Calculated properties

## SrGe2I6 (C2/m), -2% biaxial strain in the (001) plane
mBEEF results
electron effective mass: 0.50 mₑ

## Co2TaSi2 (I4/mmm), +2.4% biaxial strain parallel to (100), zero out-of-plane strain
PET-OMat-S (machine-learned potential) results
strain energy per atom: 19.81 meV/atom
⟨σ_∥⟩ (tension positive): 9.880 GPa

## Sr2MgH6 (P-3m1)
HSE06 results
remark: doubtful: it includes the strain energy of another functional's geometry
heat of formation: -0.48 eV/atom

## ScPt6Bi (P4/mmm)
HSE06 results
average DOS within approximately ±0.2 eV of the Fermi level: 0.224 states/eV per atom

## Gd6As2P3Te (C2/m)
PBEsol results
mass density: 7.520 g/cm3
mean NN distance: 2.837 Å
lattice parameter a: 17.83 Å
lattice constant b: 4.077 Å
c-axis lattice parameter: 8.209 Å
interaxial angle β in the conventional cell: 103.6 °

## Fe4Co3Pt2 (Imm2)
r2SCAN results
magnetization M: 2.01 μB per atom

## ZrSnS2Se2, 2D form, both in-plane lattice constants changed by +0.5%
r2SCAN results
calculated electronic band gap: 0.21 eV

## TaRuCoCu (Pmmm)
r2SCAN+SOC results
average DOS within approximately ±0.2 eV of the Fermi level: 0.430 states/eV per atom
max. atomic spin moment m_s: 1.092 μ_B
magnitude of the largest atomic orbital magnetic moment: 0.058 μ_B

## GeH2ClI (Pna21), at 8 GPa
r2SCAN0 results
calculated minimum vertical band gap: 5.121 eV

## ordered In0.25Al0.75As (Amm2)
HSE06 results
configurational energy (Pmm2 ordering taken as zero): 8.277 meV/atom

## MoRh2Pt (Pmm2), +2.25% uniaxial strain along [010], other dimensions held
vdW-DF-C09 results
calculated electronic band gap: 0.00 eV

## MnS2 (Fmm2)
rev-vdW-DF2 results
volume per atom: 16.1 Å3/atom
measured: MnS2 (Pa-3): volume = 18.76 Å³/atom (diffraction)

## MgCl2, 2D form
r2SCAN results
electron effective mass: 0.40 mₑ

## Eu3Mg4Y (P4/mmm)
r2SCAN results
magnetization M: 2.74 μB per atom

## Zr4PtCu (I422), (100) biaxial strain, ε = -1%
MACE-MPA-0 (machine-learned potential) results
volume per atom: 19.9 Å3/atom

## AuBi2S3F (P21/m)
PET-MAD-S 1.6 (machine-learned potential) results
heat of formation: -0.65 eV/atom